Simulation summary

Compound & Symmetry & System & Functional & Remark & Result & experiment \\
\hline
PbPdTi & F-43m & - & LDA & - & lowest ω$_{opt}$(Γ) (< 0 if imaginary) 170.8 cm⁻¹; double refraction (n$_{e}$ − n$_{o}$) 0.000 & - \\
L10 NiFe & P4/mmm & +3.6% shear strain between [001] and [100] & PBEsol & - & magnetization M 1.6 Bohr magnetons per atom & unstrained Fe0.5Ni0.5 (alloy, Fm-3m): saturation moment per atom = 1.56 μB (single crystal, 300 K, disordered, volume magnetization) \\
Ga$_{2}$AsP & Cm & - & HSE06 & - & calculated VBM–CBM gap 1.8 eV & Ga2AsP (alloy, F-43m): band gap = 2.0 eV (300 K) \\
alpha-GeTe & R3m & +1% biaxial strain in the (0001) plane, other dimensions held & HSE06 & - & calculated smallest valence-to-conduction band gap at the same k-point 1.110 eV & - \\
ZrSiC2 & P3m1 & - & PBEsol & - & Voigt–Reuss–Hill shear modulus 52.73 GPa; Young's modulus (Voigt–Reuss–Hill average) 143.0 GPa; elastic stiffness coefficient c$_{11}$ 272.4 GPa; elastic stiffness coefficient c$_{12}$ 93.57 GPa; elastic stiffness coefficient c$_{13}$ 132.6 GPa & - \\
Al$_{2}$S$_{2}$Se & I4$_{1}$md & - & HSE06 & - & calculated smallest valence-to-conduction band gap at the same k-point 3.993 eV & - \\
Ga$_{2}$In$_{2}$P$_{3}$Sb & R3m & - & AM05 & doubtful: it includes the strain energy of another functional's geometry & ΔE$_{f}$ -0.2 eV atom⁻¹ & - \\
YLuVAsO8 & I-4m2 & - & LDA+U & - & elastic Debye temperature θ$_{D}$ 463.5 K & - \\
ScK$_{2}$CsP$_{2}$O$_{8}$ & P-3m1 & uniaxial [11-20] strain of +2.4%, laterally clamped & HSEsol & - & calculated smallest valence-to-conduction band gap at the same k-point 6.187 eV; energy relative to the unstrained structure 4.281 meV atom⁻¹; uniaxial stress (+ tensile, − compressive) 3.870 GPa & - \\
CdZnAg$_{2}$ & I-4m2 & - & HSE03 & - & density of states within about 0.2 eV of the Fermi energy 0.227 states/eV per atom; average Fermi velocity 12.99 10⁵ m/s & - \\
SrSF$_{6}$ & C2/m & - & SG4 & doubtful & directional harmonic mean hole mass ⟨1/m$_{h}$*⟩⁻¹ 1.672 mₑ & - \\
WHfMoO6 (tungsten hafnium molybdenum oxide) & P312, No. 149 & - & rMS-RPBEl & - & ΔE$_{f}$ -2.0 eV atom⁻¹ & - \\
Ga2Sb2TeS3Se2 & P1 & on the lattice of Ga2Al2TeS3Se2 & MACE-MPA-0 (machine-learned potential) & - & lowest ω$_{opt}$(Γ) (< 0 if imaginary) 25.24 cm⁻¹ & - \\
HfSe & P-6m2 & - & PBEsol+SOC & - & volume per atom 19 Å3/atom & - \\
Ag$_{2}$Hf & P4/nmm & - & LDA & - & lowest ω$_{opt}$(Γ) (< 0 if imaginary) 75.42 cm⁻¹ & - \\
Fe$_{2}$Sr$_{2}$OSe$_{2}$F$_{2}$ & I4/mmm & - & PBEsol+SOC & - & density of states within about 0.2 eV of the Fermi energy 0.404 states/eV per atom; highest spin magnetic moment among all atomic sites 3.416 μB; maximum absolute site-resolved orbital moment m$_{orb}$ 0.067 μB & - \\